tetragonal LaBi2O4I (P4/mmm)
functional: HSE
volume: 19.5 Å³ per atom
measured: volume = 19.32 Å³/atom (diffraction)

tetragonal CaPt3P (calcium platinum phosphide) (I4mm)
functional: WC
density of states within about 0.2 eV of the Fermi level: 0.589 states/eV per atom

CuBS2 (I-42d), +1% uniaxial strain along [110]
functional: DFT-LDA
calculated smallest direct gap: 1.560 eV
measured: CuBS2 (I-42d): optical gap = 3.61 eV (at an unstated temperature, by diffuse reflectance, on a powder)

TlO (I4/mmm), on the lattice of InO
functional: HSE
calculated smallest direct gap: 0.207 eV

trigonal NaSrTlCl6 (sodium strontium thallium chloride) (P312)
functional: MACE-MPA-0 (machine-learned potential)
elastic constant C44: 2.74 GPa
Poisson's ratio (Hill average): 0.357
longitudinal speed of sound in a polycrystal: 2.543 km/s
transverse speed of sound in a polycrystal: 1.200 km/s
elastic Debye temperature: 128.0 K

KBa2ReO6 (Fm-3m)
functional: MACE-MPA-0+D3(BJ) (machine-learned potential)
volume: 16.2 Å³ per atom

rhombohedral NaAgF6 (sodium silver fluoride) (R-3), uniaxial strain ε = +2% along [1-100]
functional: GGA-PBEsol
remark: doubtful: two programs disagree under PBEsol
volume: 14.7 Å³ per atom

orthorhombic RbCu2VS4 (rubidium copper vanadium sulfide) (Ama2), +2.25% [100]/[010] shear strain
functional: GGA-PBEsol
energy relative to the unstrained cell: 0.165 meV/atom
shear stress: 0.108 GPa

orthorhombic Mg-Ti-Ta compound MgTi2Ta (Cmmm)
functional: r²SCAN
energy of formation: 0.08 eV per atom

rhombohedral ZnZr2N (zinc zirconium nitride) (R-3m)
functional: MS-PBEl
remark: doubtful: it includes the strain energy of another functional's geometry
energy of formation: -0.97 eV per atom

trigonal Li4Se3S (P3m1), +5.4% [0001]/[11-20] shear strain
functional: GGA-PBEsol
energy relative to the unstrained cell: 0.947 meV/atom
shear stress: 0.247 GPa

monoclinic CdGeAsSb (Cc), +1% biaxial strain parallel to (100)
functional: GGA-PBEsol
lowest optical phonon at the zone centre (negative if imaginary): 37.01 cm⁻¹

tetragonal Sn3Si7 (tin silicide) (I-4m2), uniaxial strain ε = +3% along [110]
functional: GGA-PBEsol
lowest optical phonon at the zone centre (negative if imaginary): 32.54 cm⁻¹

BaSrZr2O6 (I-42m)
functional: rigid-ion Morse (force field)
elastic Debye temperature: 558.0 K

orthorhombic PbMg2ZnSeTe3 (Amm2)
functional: HSE
calculated band gap: 0.49 eV

rhombohedral Zn2Mg2SeTe3 (R3m), uniaxial strain ε = +1% along [11-20]
functional: HSE
lowest optical phonon at the zone centre (negative if imaginary): 32.39 cm⁻¹

orthorhombic Be2CdSSe2 (Cmc21)
functional: GGA-PBEsol
static permittivity: 9.0

orthorhombic Mo-Pt compound MoPt (Pmma), uniaxial strain ε = -0.5% along [001]
functional: GGA-PBEsol
remark: without LO-TO splitting
top optical phonon: 230 cm⁻¹

monoclinic Ta-Zn-Ga-Al compound Ta6ZnGa2Al3 (C2)
functional: HISS
calculated band gap: 0.00 eV

rhombohedral LiZnSeCl (R3m)
functional: GGA-PBEsol
volume: 21.9 Å³ per atom

trigonal Rh3Hg2Sb (rhodium mercury antimonide) (P-3m1)
functional: GGA-PBEsol
remark: doubtful: the cell is unstable against strain in DFT
elastic constant C11: 232.9 GPa
elastic constant C12: 163.5 GPa
elastic constant C13: 130.2 GPa
elastic constant C33: 255.9 GPa
elastic constant C44: 6.75 GPa

tetragonal La-Co-Ag compound LaCo2Ag (P4/mmm)
functional: SCAN+rVV10
remark: doubtful: it relaxed to a cell whose proportions differ from the given one's by over 8%
volume: 18.7 Å³ per atom

Cu2CdTiS4 (I-42m), -1% uniaxial strain along [100]
functional: r²SCAN
remark: doubtful
static permittivity: 13.1

FeB (Cmcm), +4.5% shear strain between [100] and [001]
functional: GGA-PBEsol
density of states within about 0.2 eV of the Fermi level: 0.806 states/eV per atom
mean Fermi velocity: 2.478 10⁵ m/s
spin polarisation near the Fermi level: -55.84 %
largest spin moment on one atom: 1.163 μB
energy relative to the unstrained cell: 11.08 meV/atom
shear stress: 10.20 GPa
measured: unstrained FeB (Pnma): ordered moment = 1.1 μB (for Fe, 4 K, magnetisation)